PtFe3 (P4/mmm) by rSCAN => magnetization M 2.28 μB per atom [observed: PtFe3 (Cu3Au (L1_2) type, ordered, Pm-3m): saturation moment per atom 2.2 μB (extrapolated to 0 K, magnetization)]
MoMnP2 (P-3m1) by revPBE => magnetization M 0.40 μB per atom
V3Fe3C (Fd-3m) by PBE => magnetization M 0.40 μB per atom
Ni3Fe (C2/m) by LAK => magnetization M 1.29 μB per atom [observed: Fe0.25Ni0.75 (Pm-3m): saturation moment per atom 1.22 μB (single crystal, 300 K, atomically ordered, volume magnetization)]
FePtNi6 (P4/mmm), -1% isotropic strain within the (110) plane by PBEsol => magnetization M 0.85 μB per atom
H4CoO2BrCl (Cm), ferromagnetic by TPSS => magnetization M 0.33 μB per atom
sarcopside-type Ni3P2O8, P = 9 GPa by r2SCAN => magnetization M 0.46 μB per atom
NiFe (C2/m), +1.6% uniaxial strain along [001] by WC => magnetization M 1.62 μB per atom [observed: unstrained Fe0.5Ni0.5 (alloy, Fm-3m): saturation moment per atom 1.65 μB (magnetisation)]